DFT results

ZnSiN2 [P3m1] was studied in PBE, where its incompressibility equals 167 GPa.

Within SevenNet-0+D3(BJ) (machine-learned potential), hexagonal ordered In0.5Ga0.5S [P6_3mc, no. 186] is found to have an incompressibility of 33 GPa.

cubic ordered LiBr0.25Cl0.75 [Pm-3m, no. 221] was studied in r2SCAN, where its incompressibility equals 34 GPa.

Within PET-OMat-S (machine-learned potential), orthorhombic SnC3Si8 [C222, no. 21] is found to have an incompressibility of 117 GPa.

cubic Al4CuCdO8 [F-43m, no. 216] was studied in MACE-MPA-0 (machine-learned potential), where its incompressibility equals 168 GPa.

Measurements on GaP (F-43m) find a bulk modulus of 89.3 GPa. Within PBE, zinc-blende GaP is found to have an incompressibility of 78 GPa.

Within MACE-MPA-0 (machine-learned potential), monoclinic AgNaGeS3 [P2_1, no. 4] is found to have an incompressibility of 35 GPa.

Sc2InN3 [I4/mmm] was studied in PBE, where its incompressibility equals 184 GPa.

As measured, Mg (P63/mmc) has a bulk modulus of 35.4 GPa (300 K). Within r2SCAN, hcp Mg [P63/mmc] is found to have an incompressibility of 40 GPa.

cubic PbSn3S4 [Pm-3m, no. 221] was studied in PBEsol, where its incompressibility equals 63 GPa.

Within PET-OMat-S (machine-learned potential), trigonal In4B4N4AsP3 [P3m1, no. 156] is found to have an incompressibility of 118 GPa.

In2PN [P-4m2] was studied in AM05, where its incompressibility equals 85 GPa.

Within MACE-MPA-0 (machine-learned potential), orthorhombic ordered Ta0.25Nb0.75O2 [Cmmm, no. 65] is found to have an incompressibility of 239 GPa.

Within SevenNet-0 (machine-learned potential), Ag3PdZn4 [R-3m] is found to have an incompressibility of 93 GPa.

Cu3Au-type Au3Pd was studied in r2SCAN, where its incompressibility equals 161 GPa.

SnSi2Ge [Fmm2] was studied in PBE, where its incompressibility equals 57 GPa.

monoclinic Ga3Al3As4Sb2 [Cm, no. 8] was studied in PET-OMat-S (machine-learned potential), where its incompressibility equals 57 GPa.

monoclinic Sn2CuAg5 [P2_1/m, no. 11] was studied in MACE-MPA-0 (machine-learned potential), where its incompressibility equals 68 GPa.

hexagonal Ga2AlB3N3As3 [P-62m, no. 189] was studied in PBE+D3(BJ), where its incompressibility equals 77 GPa.

Within PBEsol, monoclinic Ag2CsCl2I [P2_1/m, no. 11] is found to have an incompressibility of 11 GPa.

Within PET-OMat-S (machine-learned potential), rhombohedral AlCrMnVO6 [R3, no. 146] is found to have an incompressibility of 184 GPa.

Within PET-OMat-S (machine-learned potential), CdSnSb2 [R3m] is found to have an incompressibility of 35 GPa.

InGaAl2Sb4 [I-42m] was studied in LDA, where its incompressibility equals 54 GPa.

ScInN2 [P4/mmm] was studied in PET-MAD-S 1.6 (machine-learned potential), where its incompressibility equals 195 GPa.

tetragonal YGdN2 [P4/mmm, no. 123] was studied in MACE-MPA-0 (machine-learned potential), where its incompressibility equals 161 GPa.

Ba4SnPbO8 [P2/m] was studied in MACE-MPA-0 (machine-learned potential), where its incompressibility equals 79 GPa.

Within MACE-MPA-0 (machine-learned potential), Nb2As3P [C2/m] is found to have an incompressibility of 150 GPa.

Measurements on BaFCl (P4/nmm) find a bulk modulus of 45 GPa (powder, high-pressure X-ray diffraction). Within r2SCAN, zhangpeishanite (BaFCl) is found to have an incompressibility of 47 GPa.

Within SevenNet-0 (machine-learned potential), hexagonal NbLaGe3 [P6_3/mmc, no. 194] is found to have an incompressibility of 95 GPa.

tetragonal Al2Co [I4/mmm, no. 139] was studied in r2SCAN, where its incompressibility equals 158 GPa.

Within SevenNet-0 (machine-learned potential), PdNiSi [P3m1] is found to have an incompressibility of 134 GPa.

monoclinic Ga2AlLi3O6 [C2/m, no. 12] was studied in MACE-MPA-0 (machine-learned potential), where its incompressibility equals 177 GPa.